Crystal & Space group & Case & Functional & Atomic volume [Å^3/atom] & observed \\
\hline
Dy$_2$MnSi & #51 & - & r²SCAN & 22.7 & - \\
InSnSiN$_3$ & #33 & - & r2SCAN+rVV10 & 15.4 & - \\
TiRuTeO$_7$ & #18 & - & r2SCAN+rVV10 & 10.8 & - \\
2H-VSe$_2$ & - & - & r2SCAN+rVV10 & 20.6 & - \\
Ta$_2$IrSi & #86 & - & r²SCAN & 15.8 & - \\
Fe$_2$Nb$_4$O$_{13}$ & #12 & - & HSE06 & 13.2 & - \\
CoMnFeCrN$_4$ & #7 & - & r²SCAN & 10.8 & - \\
AlPO$_4$ & #82 & - & r²SCAN & 15.4 & volume 12.94 Å³/atom (diffraction) \\
LiWSbO$_6$ & #60 & - & HSE06 & 11.4 & - \\
BiSbF & #11 & - & r2SCAN+rVV10 & 25.9 & - \\
Cu$_4$SnTe$_4$ & #186 & - & r2SCAN+rVV10 & 25.4 & - \\
Ba$_2$NiAs$_2$ & #63 & - & r²SCAN & 26.3 & - \\
In$_2$AlAsP$_2$ & #36 & - & r2SCAN+rVV10 & 24.4 & - \\
SrB$_2$TeO$_6$ & #2 & no spin & r²SCAN & 13.6 & - \\
CsPbVSe$_4$ & #2 & - & r2SCAN+rVV10 & 32.4 & - \\
Mg$_2$Ga$_2$O$_3$ & #6 & - & r²SCAN & 11.8 & - \\
Ta3W & Pm-3n & - & r²SCAN & 17.8 & - \\
ZrW & #166 & - & r²SCAN & 19.5 & - \\
CaZr$_5$C$_3$ & #123 & - & r²SCAN & 17.8 & - \\
Cs3MnI6 & P21/c & - & r2SCAN+U+rVV10 & 47.1 & - \\
PdSiS$_3$ & #12 & - & rev-vdW-DF2 & 20.8 & - \\
V$_2$WO$_7$ & #14 & - & r2SCAN+U+rVV10 & 10.6 & - \\
LaYCrO$_6$ & #2 & - & r²SCAN & 13.5 & - \\
Ca2Fe2O5 & Pnma & - & r2SCAN+U & 12.4 & volume 12.46 Å³/atom (300 K, diffraction) \\